Computed values

LiCo(SO4)F in P-1
functional: r2SCAN+U
maximum local magnetic moment: 2.62 μB
saturation magnetization: 0.00 T
energy gain of the FM state over the most stable alternative spin configuration: -7 meV per magnetic atom

Sr2CrWO6 in I4/mmm
functional: r2SCAN+U
maximum local magnetic moment: 2.32 μB
saturation magnetization: 0.00 T
energy gain of the FM state over the most stable alternative spin configuration: -94 meV per magnetic atom

ScZrCr4 in P-3m1
functional: r2SCAN
maximum local magnetic moment: 3.01 μB
saturation magnetization: 0.00 T
spin polarization ratio at the Fermi energy (absolute value): 0.0 %
energy gain of the FM state over the most stable alternative spin configuration: -235 meV per magnetic atom

Li2FeF4 in P41
functional: r2SCAN+U
remark: the magnetic order is undecided
maximum local magnetic moment: 3.43 μB
saturation magnetization: 0.63 T
energy gain of the FM state over the most stable alternative spin configuration: 0.0 meV per magnetic atom

FeWF6 in P-1
functional: r2SCAN+U
maximum local magnetic moment: 3.45 μB
saturation magnetization: 0.21 T

Cr2F5 in Imma
functional: r2SCAN+U
remark: the magnetic order is undecided
maximum local magnetic moment: 3.02 μB
saturation magnetization: 0.00 T
energy gain of the FM state over the most stable alternative spin configuration: -1.4 meV per magnetic atom
lab value: Cr2F5 (C2/c): ordered moment = 3.59 μB (for Cr, 2 K, neutron powder diffraction)

beta-MnS
functional: r2SCAN
maximum local magnetic moment: 4.12 μB
saturation magnetization: 0.00 T
energy gain of the FM state over the most stable alternative spin configuration: -195 meV per magnetic atom
lab value: ordered moment = 5 μB (β, zinc blende, for Mn)

RbCoCl3 in Pm-3m
functional: r2SCAN+U
maximum local magnetic moment: 2.65 μB
saturation magnetization: 0.00 T
energy gain of the FM state over the most stable alternative spin configuration: -77 meV per magnetic atom
lab value: RbCoCl3 (P63/mmc): ordered moment = 3.19 μB (for Co, 1.5 K, neutron powder diffraction)

Gd2CdS4 in I-42d
functional: PBE
maximum local magnetic moment: 6.88 μB
saturation magnetization: 0.00 T
energy gain of the FM state over the most stable alternative spin configuration: -3 meV per magnetic atom

LiCoCrF6 in P42nm
functional: r2SCAN+U
maximum local magnetic moment: 2.64 μB
saturation magnetization: 0.00 T
energy gain of the FM state over the most stable alternative spin configuration: -8 meV per magnetic atom

KCu3Si4O12 in C2/m
functional: r2SCAN
remark: the magnetic order is undecided
maximum local magnetic moment: 0.83 μB
saturation magnetization: 0.20 T
spin polarization ratio at the Fermi energy (absolute value): 100 %
energy gain of the FM state over the most stable alternative spin configuration: 0.0 meV per magnetic atom

K2CrMnAs2 in Pccm
functional: r2SCAN
maximum local magnetic moment: 4.02 μB
saturation magnetization: 0.00 T
spin polarization ratio at the Fermi energy (absolute value): 0.0 %
energy gain of the FM state over the most stable alternative spin configuration: -175 meV per magnetic atom

MnAs in P63/mmc
functional: r2SCAN
maximum local magnetic moment: 3.95 μB
saturation magnetization: 1.09 T
spin polarization ratio at the Fermi energy (absolute value): 95 %
energy gain of the FM state over the most stable alternative spin configuration: 45 meV per magnetic atom
lab value: MnAs (NiAs type, P63/mmc): ordered moment = 2.7 μB (powder, for Mn, 293 K, magnetic form factor extrapolated to zero scattering vector, neutron diffraction); MnAs (hexagonal, P63/mmc): saturation magnetisation = 0.842 T

Y2ZnGe in I-4m2
functional: BEEF-vdW
maximum local magnetic moment: 0.13 μB
saturation magnetization: 0.06 T
spin polarization ratio at the Fermi energy (absolute value): 0.0 %

MoBrCl3 in Immm
functional: HSEsol
maximum local magnetic moment: 0.80 μB
saturation magnetization: 0.00 T

Co7Ni in P4/nmm
functional: r2SCAN
maximum local magnetic moment: 2.00 μB
saturation magnetization: 1.84 T
spin polarization ratio at the Fermi energy (absolute value): 62 %
energy gain of the FM state over the most stable alternative spin configuration: 8 meV per magnetic atom

TiTaP in P-62m
functional: r2SCAN
maximum local magnetic moment: 0.30 μB
saturation magnetization: 0.13 T
spin polarization ratio at the Fermi energy (absolute value): 13 %
energy gain of the FM state over the most stable alternative spin configuration: 4.1 meV per magnetic atom

MnO in I-4m2
functional: PBE+U
maximum local magnetic moment: 4.04 μB
saturation magnetization: 0.00 T
energy gain of the FM state over the most stable alternative spin configuration: -141 meV per magnetic atom
lab value: MnO (Fm-3m): ordered moment = 4.79 μB (for Mn)

Mn2VO6 in P42/mnm
functional: r2SCAN+U
maximum local magnetic moment: 2.72 μB
saturation magnetization: 0.95 T
energy gain of the FM state over the most stable alternative spin configuration: 17 meV per magnetic atom

LiMnCo2 in Fm-3m
functional: r2SCAN+rVV10
maximum local magnetic moment: 2.84 μB
saturation magnetization: 0.00 T
spin polarization ratio at the Fermi energy (absolute value): 0.0 %
energy gain of the FM state over the most stable alternative spin configuration: -41 meV per magnetic atom

AgMo3O6(PO4)2 in P21/m
functional: r2SCAN+U
maximum local magnetic moment: 0.41 μB
saturation magnetization: 0.00 T
energy gain of the FM state over the most stable alternative spin configuration: -1 meV per magnetic atom

Fe2Se3 in Cc
functional: r2SCAN
maximum local magnetic moment: 3.39 μB
saturation magnetization: 0.00 T
energy gain of the FM state over the most stable alternative spin configuration: -511.4 meV per magnetic atom

Mg3Fe3Ti2O12 in P1
functional: r2SCAN
remark: the magnetic order is undecided
maximum local magnetic moment: 3.77 μB
saturation magnetization: 0.00 T

Rb2MnTiCl6 in C2/m
functional: HSE06
maximum local magnetic moment: 4.43 μB
saturation magnetization: 0.00 T
energy gain of the FM state over the most stable alternative spin configuration: -4 meV per magnetic atom

KLaTaMoO6 in C2/c
functional: r2SCAN
maximum local magnetic moment: 1.47 μB
saturation magnetization: 0.00 T
energy gain of the FM state over the most stable alternative spin configuration: -100.7 meV per magnetic atom

BaCoO2 in P21/c
functional: r2SCAN+U
maximum local magnetic moment: 2.39 μB
saturation magnetization: 0.00 T
energy gain of the FM state over the most stable alternative spin configuration: -38 meV per magnetic atom

GaRuO4 in P21/c
functional: HSE06
maximum local magnetic moment: 1.53 μB
saturation magnetization: 0.00 T
energy gain of the FM state over the most stable alternative spin configuration: -114 meV per magnetic atom

Mn2V3O8 in C2/m
functional: r2SCAN+U
maximum local magnetic moment: 4.16 μB
saturation magnetization: 1.06 T
energy gain of the FM state over the most stable alternative spin configuration: 3.7 meV per magnetic atom

CsFeS2 in I-4m2
functional: PBE
maximum local magnetic moment: 3.03 μB
saturation magnetization: 0.00 T
energy gain of the FM state over the most stable alternative spin configuration: -517 meV per magnetic atom

Li2CuHfO4 in Imm2
functional: r2SCAN
maximum local magnetic moment: 0.53 μB
saturation magnetization: 0.00 T
energy gain of the FM state over the most stable alternative spin configuration: -84 meV per magnetic atom

Nd3FeO6 in Cmc21
functional: r2SCAN+U
remark: 4f moments left out
maximum local magnetic moment: 3.74 μB
saturation magnetization: 0.39 T
energy gain of the FM state over the most stable alternative spin configuration: 1 meV per magnetic atom

MnNiAs in P63mc
functional: PBE
maximum local magnetic moment: 3.61 μB
saturation magnetization: 1.07 T
spin polarization ratio at the Fermi energy (absolute value): 94 %
energy gain of the FM state over the most stable alternative spin configuration: 64 meV per magnetic atom